Simulation summary

## KSbSe2 in R-3m
PET-OMat-S+D3(BJ) (machine-learned potential) results
compression modulus: 38 GPa

## HfMo2O8 in P-3m1
rVV10 results
remark: doubtful: it relaxed to a cell whose proportions differ from the given one's by over 8%
formation energy per atom: -2.54 eV/atom

## NaAgMgSnS4 in I-4
BLYP results
calculated direct gap Eg,dir: 0.929 eV

## Ba4Cu2AsP in P2/m
vdW-DF-cx results
calculated direct gap Eg,dir: 0.787 eV

## MgZn3Te4 in P-43m, (110) in-plane biaxial strain of -3%
HSE06 results
calculated bandgap: 2.25 eV
measured: unstrained MgZn3Te4 (alloy, F-43m): band gap = 2.4 eV (UV-vis-NIR transmittance)

## Fe6InSi in P4/mmm
PBEsol results
total magnetic moment per atom: 1.41 μ_B/atom

## Hf3TiO8 in C2/m
vdW-DF-cx results
remark: doubtful: it includes the strain energy of another functional's geometry
formation energy per atom: -3.61 eV/atom

## fluorite CaF2
GW (G₀W₀@r²SCAN) results
calculated bandgap: 10.81 eV
measured: band gap = 12.6 eV

## Nb4Se3S in P-6m2, P = 15 GPa
HSE12s+SOC results
volume: 15.7 Å3/atom

## CdBr2 in P3m1
rVV10 results
remark: without LO-TO splitting
highest optical phonon frequency at Γ: 174 cm^-1

## TiFe4Au in F-43m
r²SCAN+rVV10 results
remark: doubtful
volume: 13.3 Å3/atom

## Sc2GaAlN4 in C2/m, at 2 GPa
MS0 results
volume: 10.1 Å3/atom

## NbRu4Al3 in Pmmm
SCAN results
formation energy per atom: -0.76 eV/atom

## NbTiMo4 in Cmm2
PET-OMAD-S (machine-learned potential) results
Voigt–Reuss–Hill shear modulus: 64.03 GPa
isotropic Young's modulus in the Voigt–Reuss–Hill (VRH) scheme: 174.2 GPa
polycrystalline Poisson's ratio ν (Hill average): 0.360
polycrystalline longitudinal sound velocity: 5.619 km s⁻¹
shear sound speed (polycrystalline): 2.628 km s⁻¹
Debye temperature from elastic constants: 352.1 K

## CaCuIn2 in Cmcm, at 2 GPa
PET-OMat-S (machine-learned potential) results
volume: 21.9 Å3/atom
measured: CaCuIn2 (Cmcm) at ambient pressure: volume = 22.09 Å³/atom (diffraction)

## Zn4SSe2Te in I-42m
PBEsol results
electron band mass: 0.10 m0